Computed values

Compound & Space group & System & Theory & Result & lab value \\
\hline
tetragonal YAu2Al2 & I4/mmm & - & DFT-r2SCAN & cell parameter a 4.120 Å; c lattice constant 11.57 Å; density 9.077 g/cc; mean nearest-neighbour (NN) spacing 2.696 Å & - \\
orthorhombic V2CuGa & Pmmm & - & DFT-r2SCAN & cell parameter a 2.593 Å; cell parameter along the b axis 3.980 Å; c lattice constant 5.032 Å; density 7.520 g/cc; mean nearest-neighbour (NN) spacing 2.496 Å & - \\
SrCu3O4 & Cmmm & -0.5% uniaxial strain along [010] & DFT-r2SCAN & cell parameter a 5.478 Å; cell parameter along the b axis 10.86 Å; c lattice constant 3.563 Å; density 5.361 g/cc; mean nearest-neighbour (NN) spacing 2.011 Å; d_min(Sr–first shell) 2.638 Å & - \\
orthorhombic Ni2CuAl3 & Cmmm & at p = 10 GPa & DFT-r2SCAN & cell parameter a 3.998 Å; cell parameter along the b axis 12.00 Å; c lattice constant 2.861 Å; density 6.335 g/cc; mean nearest-neighbour (NN) spacing 2.439 Å; d_min(Al–first shell) 2.430 Å & - \\
monoclinic CaGaH5 & P2_1 & - & DFT-r2SCAN & cell parameter a 4.612 Å; cell parameter along the b axis 3.990 Å; c lattice constant 8.042 Å; density 2.577 g/cc; lattice angle β of the conventional cell 90.03 deg; longest H–X distance (X = first-shell neighbor) 2.548 Å & - \\
tetragonal BaMgPF & P4/nmm & - & DFT-r2SCAN & cell parameter a 4.319 Å; c lattice constant 9.519 Å; density 3.958 g/cc; mean nearest-neighbour (NN) spacing 2.620 Å & a = 4.31, c = 9.503 Å (LaOAgS-type (1111) tetragonal, 293 K, powder XRD) \\
ThCr2Si2-type BaRu2As2 & - & - & DFT-r2SCAN & cell parameter a 4.162 Å; c lattice constant 12.40 Å; density 7.563 g/cc; mean nearest-neighbour (NN) spacing 2.631 Å & a = 4.152, c = 12.25 Å (ThCr2Si2-type tetragonal, 300 K, powder XRD) \\
triclinic C2ClNO & P-1 & at p = 3 GPa & r2SCAN+D3(BJ) & cell parameter a 3.616 Å; cell parameter along the b axis 6.318 Å; c lattice constant 6.525 Å; density 2.091 g/cc; mean nearest-neighbour (NN) spacing 1.281 Å; d_min(Cl–first shell) 1.721 Å & - \\